rev-vdW-DF2 run on Sn2Si3C4Ge (space group P3m1) finished: average volume per atom = 15 A^3/atom
PET-OMat-S (machine-learned potential) run on Co2SiO4 (space group Fd-3m) finished: average volume per atom = 10 A^3/atom [measured: Co2SiO4 (Pnma): volume 10.54 Å³/atom (diffraction)]
MACE-MPA-0 (machine-learned potential) run on CuPt-ordered InGaP2 (space group R3m), at 1 GPa finished: average volume per atom = 24 A^3/atom
PET-OMAD-S (machine-learned potential) run on monoclinic FePdAs2Se2 (space group No. 4), at a pressure of 5 GPa finished: average volume per atom = 16 A^3/atom
PET-OMat-S (machine-learned potential) run on Al4SbPAs2 (space group Pm), -3% biaxial strain in the (001) plane finished: average volume per atom = 23 A^3/atom
DFT-PBEsol run on SiPb (space group P63mc), at 2 GPa finished: average volume per atom = 28 A^3/atom
DFT-r2SCAN run on MgCu2ZnO4 (space group Pmmm) finished: average volume per atom = 9 A^3/atom
PBE+D3(BJ) run on TaMoS4 (space group P-6m2), +3% biaxial strain in the (0001) plane finished: average volume per atom = 19 A^3/atom